Simulation summary

compound, symmetry, case, method, remark, result, experimental value
Sn4GeSiO8, #156, -, PBEsol, -, theoretical lowest direct bandgap 1.371 eV, -
GaCu3, #47, -, PBEsol, -, V/N 12 A^3/atom, -
NbCrSe4, #187, -, MS2, doubtful: it includes the strain energy of another functional's geometry, ΔEf -0.6 eV atom⁻¹, -
Ti3Hf2N5, #166, uniaxial [0001] strain of +2.4%, PET-OMat-S (machine-learned potential), -, V/N 11 A^3/atom, -
Al6PAs3Sb2, #156, -0.8% (10-10) biaxial strain, PBE, -, hole eff. mass (directional harmonic avg.) 0.266 mₑ; E_strain 1.357 meV/atom; avg. in-plane stress (+ = tension) -1.054 GPa, -
Nb3Ti3C4, #164, -, r2SCAN, -, lattice parameter a 3.103 Å; unit-cell parameter c 15.39 Å; mass density 6.087 g/cm^3; average distance from each atom to its closest neighbor 2.136 Å; min. Ti–1NN distance 2.078 Å; longest Ti bond length in the first coordination shell 2.211 Å, -
RbCsI8, #7, -1% (001) biaxial strain, PBE, -, theoretical lowest direct bandgap 1.810 eV, -
CuPt-ordered AlInP2, -, uniaxial [11-20] strain of +0.75%, PBE, -, theoretical VBM–CBM gap 1.4 eV, "Al0.5In0.5P (alloy, F-43m): smallest direct gap 2.69 eV (film, 5 K)"
K3NaS2O8, P-3m1, +1.2% biaxial strain in the (10-10) plane, PBEsol, -, V/N 15 A^3/atom, unstrained K3NaS2O8 (P-3m1): volume 14.59 Å³/atom (diffraction)
Cu5Li, #191, -, SCAN, -, D(E) averaged from about 0.2 eV below to about 0.2 eV above EF 0.278 states/eV per atom, -
c-boron phosphide, -, -, PBEsol, -, theoretical VBM–CBM gap 1.1 eV, band gap 2.0 eV (298 K)
Mo3TaS8, #44, -, rev-vdW-DF2, -, ΔEf -1.1 eV atom⁻¹, -